Simulation summary

## rhombohedral Sn3SeS5 (R3), -0.75% strain applied along the [11-20] axis
r2SCAN+D3(BJ) results
⟨ε⊥⟩: 0.196 %

## WC-type MoN (P-6m2), [11-20]–[0001] shear strain: +1.2%
HSE06 results
density of states within about 0.2 eV of the Fermi energy: 0.440 states/eV per atom
⟨vF⟩: 7.705 10⁵ m/s
strain energy Es: 0.645 meV atom⁻¹
stress in shear: 1.835 GPa

## orthorhombic VNb2CN2 (Amm2)
optPBE-vdW results
density of states within about 0.4 eV of the Fermi energy: 0.510 states/eV per atom

## trigonal hafnium tantalum niobium carbide (HfTa3Nb2C3) (P3m1)
PET-OMat-S (machine-learned potential) results
bulk modulus B0: 209 GPa

## trigonal CTiV (P-3m1), 4:4 superlattice
LDA results
remark: doubtful: it includes the strain energy of another functional's geometry
E_form: -0.56 eV per atom

## orthorhombic Al2K2Po3Te (Fmm2)
LDA results
cell volume per atom: 31.7 Å³/atom

## Au3Ag2In (P-6m2), +0.75% shear strain between [11-20] and [0001]
WC results
calculated bandgap energy: 0.00 eV

## trigonal Hg5MgSe4Te2 (P3m1)
PET-OMAD-S (machine-learned potential) results
remark: without LO-TO splitting
ω_max(Γ): 248 cm^-1

## KTl2TaSe4 (I-42m)
N12 results
electron effective mass: 1.17 mₑ

## tetragonal Li5PS (P4/mmm)
SOGGA results
elastic tensor component C13: 27.42 GPa
elastic tensor component C33: 74.26 GPa
elastic tensor component C44: 51.07 GPa
Hill-averaged Poisson ratio: 0.160
longitudinal wave speed cL in a polycrystal: 7.595 km s⁻¹
aggregate shear-wave velocity VS: 4.834 km s⁻¹

## tetragonal strontium indium oxide (Sr2In2O5) (P4/mmm)
r2SCAN results
electron effective mass: 0.22 mₑ

## Ga2Se2Te (I41md), -3% biaxial strain in the (110) plane
r2SCAN results
lowest Γ-point phonon frequency excluding acoustic modes (imaginary reported as negative): 46.36 cm^-1

## rhombohedral titanium iridium nitride (Ti2IrN) (R-3m)
HSE06 results
calculated bandgap energy: 0.00 eV

## tetragonal Co4CuFeSc2C2 (I4/mmm), external pressure of 8 GPa
vdW-DF3-opt1 results
density of states within about 0.2 eV of the Fermi energy: 0.559 states/eV per atom

## PtFe2 (Fm-3m)
LDA results
calculated bandgap energy: 0.00 eV

## rhombohedral silver rhodium sulfide (AgRhS2) (R3m)
SCAN results
remark: doubtful
harmonic mean of the directional hole effective masses: 1.919 mₑ

## Zn4SSe3 (P3m1), -1.5% biaxial strain in the (0001) plane
PBEsol results
calculated bandgap energy: 1.33 eV

## hexagonal francium scandium sulfide (FrScS2) (P6_3/mmc)
HSE06 results
cell volume per atom: 26.6 Å³/atom

## rhombohedral intermetallic BaInPdCd (R3m)
r2SCAN results
cell volume per atom: 28.8 Å³/atom

## 10H-ZnS
PET-OMAD-S (machine-learned potential) results
cell volume per atom: 19.2 Å³/atom
experiment: volume 19.76 Å³/atom (10-layer polytype, diffraction)

## trigonal GeSn2S5Se (P3m1)
r2SCAN+D3(BJ) results
remark: doubtful: two programs disagree under rVV10
harmonic mean of the directional hole effective masses: 0.672 mₑ

## orthorhombic intermetallic W2Co3Al (Cmmm), in the unit cell of Ti2Co3Al
PBEsol+DMFT results
largest long-lived d-shell local moment in the paramagnetic state: 0.749 μ_B
largest instantaneous d-shell magnetic moment: 1.551 μ_B
ratio of the quasiparticle effective mass to the band mass: 1.891

## cubic scandium zirconium carbide (ScZr3C) (Pm-3m)
SOGGA11 results
lowest Γ-point phonon frequency excluding acoustic modes (imaginary reported as negative): 127.6 cm^-1

## orthorhombic intermetallic Hf2NbRh6Zn3 (Immm), -2.25% strain applied along the [010] axis
MGGAC results
density of states within about 0.4 eV of the Fermi energy: 0.426 states/eV per atom

## tetragonal intermetallic NiCu (I4_1/amd)
PBEsol+SOC results
density of states within about 0.2 eV of the Fermi energy: 1.369 states/eV per atom

## orthorhombic GaMg2PN4 (Pmn2_1)
PBEsol results
remark: doubtful
harmonic mean of the directional hole effective masses: 1.492 mₑ

## triclinic ordered Si2.25Ge0.75N4 (P1)
r2SCAN results
cell volume per atom: 10.9 Å³/atom

## orthorhombic intermetallic Mg2PtAg (Cmmm)
r2SCAN results
E_form: -0.55 eV per atom

## tetragonal intermetallic CaScTaCu2 (I-4m2)
r2SCAN results
remark: doubtful: two programs disagree under PBEsol
mean distance to the closest neighbouring atom: 2.656 Å
unit cell dimension a: 4.313 Å
cell parameter along the c axis: 10.83 Å
average Cu-site bond length (5 nearest neighbors): 2.586 Å

## rhombohedral TiSiC2 (R3m), biaxial ε∥ = +1%, (0001) plane
rev-vdW-DF2 results
strain energy Es: 2.777 meV atom⁻¹
⟨σ∥⟩ (tension positive): 3.815 GPa

## ScCuSeTe (R-3m)
LDA results
calculated direct gap Eg,dir: 0.899 eV

## monoclinic intermetallic CdAu2Ag6Zn3 (C2/m)
HSE12s results
density of states within about 0.4 eV of the Fermi energy: 0.230 states/eV per atom